Computed values

In3GaP2As2 in Amm2, +3.38% shear strain between [100] and [010]; HSE; lowest q = 0 optical phonon frequency ν_opt (minus sign if imaginary): 48.87 cm^-1
NiPtFe in I4mm, no. 107, biaxially strained by +2.4% in the (110) plane; MS1; net spin moment: 1.35 μB per atom
Ba3InO in Pm-3m, +1% biaxial strain in the (001) plane; r²SCAN; calculated VBM–CBM gap: 0.00 eV
Ni4Mn in I4/m, no. 87; MACE-MPA-0 (machine-learned potential); G_Hill: 82.46 GPa; Hill Young's modulus EH: 213.2 GPa; elastic stiffness c11: 257.9 GPa; elastic stiffness c12: 107.5 GPa; elastic stiffness c13: 143.4 GPa; elastic stiffness c33: 240.1 GPa; vs measured: Ni4Mn (alloy, Fm-3m): Young's modulus 191 GPa (nanoindentation)